Calculated properties

compound	symmetry	system	experiment	theory	remark	result
Pb1 Pd1	No. 221	wavelength: 633, thickness: 10	-	PBEsol, for the best-conducting or the mean polarisation	above a zero of ε1 at 2.65 eV that is too damped to count	energy of the lowest plasmon for the best-conducting or the mean polarisation 10.66 eV
ordered La$_3$In$_{0.5}$Ga$_{0.5}$	No. 6	-	-	r2SCAN+rVV10	-	formation energy -0.34 eV/atom
Li2MgSiTe4	I-42m	-	-	r²SCAN	-	least direct gap in r2SCAN, from whose bands the model starts 1.85 eV
Zr2COI2	P2/c	-	-	r2SCAN+D4	-	mean electron effective mass 0.68 m_e
Ag3InSe2I2	P-4m2	-	-	r2SCAN+rVV10	-	volume 30.7 Å³/atom
sodium tetrathiovanadate	No. 217	-	Na3VS4 (P-421c): volume 22.65 Å³/atom (293 K, diffraction)	r2SCAN+rVV10	-	volume 21.2 Å³/atom
double perovskite Ba$_2$YSbO$_6$	No. 225	-	-	HSE06, on the structure from r2SCAN+rVV10	-	electronic permittivity in HSE06 3.80
Bi2 In1 K1 O6	No. 146	-	-	r²SCAN	-	formation energy -1.40 eV/atom
Li1 Nb1 O6 W1	No. 146	-	-	DD-r2SCANH with spin-orbit coupling	-	excess of the least direct gap over the band gap by DD-r2SCANH 0.04 eV
antimony telluroiodide	No. 160	-	-	r2SCAN+D4	-	net magnetic moment 0.00 μB/atom
tetragonal barium molybdate	-	-	density 4.975 g/cm³ (298 K)	r²SCAN	-	density 4.91 g/cm³; energy above competing phases -116 meV/atom; cohesive energy 5.93 eV/atom
LiBiF6	R-3	-	volume 13.55 Å³/atom (diffraction)	r²SCAN	-	volume 13.2 Å³/atom